DFT results

1. orthorhombic MgSiN₂ (Pna2₁), (100) facet, 7.9 Å thick film: DFT (PBEsol) EA 2.65 eV
2. Al₃GaPAs₃ (R3m), (11-20) facet, 10.0 Å thick film: PBE+D3(BJ) EA 4.31 eV
3. ZrSiO4 (I-4m2), (100) surface, 9.3 Å film: DFT (PBE) EA 2.83 eV
4. Ga₅InN₆ (P31m), (10-10) facet, 14.6 Å thick film: PW91 EA 4.49 eV
5. Al₄P₂AsSb (Cm), (010) facet, 4.1 Å thick film: DFT (PBEsol) EA 3.77 eV
6. alpha-SnSe, free-standing 2D crystal, 3L: rev-vdW-DF2 EA 3.83 eV [experiment: SnSe (orthorhombic (GeS-type, Pnma)): electron affinity 4.03 eV ((100) face, photoemission plus optical absorption)]
7. CdSe, (10-10) film, about 15 Å thick, with Te for the outermost Se: DFT (PBE) EA 4.42 eV
8. K2NaAlF6 (Fm-3m), (110) surface, 8.6 Å film: HSE06@PBE EA 1.87 eV
9. wurtzite GaP (P63mc), (10-10) surface, 13.3 Å film: PBE+D3(BJ) EA 3.78 eV [experiment: GaP (F-43m): electron affinity 4 eV (300 K)]
10. GaAgO₂ (P3m1), (11-20) facet, 9.3 Å thick film: DFT (PBE) (remark: doubtful: the cells may differ in a second way, such as a distortion that only some of them made, so their differences needn't come from the stated change) EA 5.08 eV
11. AlGa₂PAs₂ (Imm2), (010) facet, 11.9 Å thick film: HSE06@PBE EA 3.96 eV
12. GeO₂, (0001)-oriented slab, thickness ≈ 10 Å, S substituted for the outermost O: DFT (PBEsol) EA 4.35 eV
13. KCaCO3F (P-6m2), (11-20) surface, 10.3 Å film: DFT-LDA EA 2.13 eV
14. SnPbO₂ (P2₁/m), free-standing 2D crystal, 2L: r2SCAN meta-GGA EA 2.73 eV
15. CdMgSe₂ (I-42d), (110) facet, 10.6 Å thick film: PBE0@PBE EA 3.45 eV
16. GaIn₃N₃As (P3m1), (11-20) facet, 7.1 Å thick film: revPBE+D3(BJ) EA 4.34 eV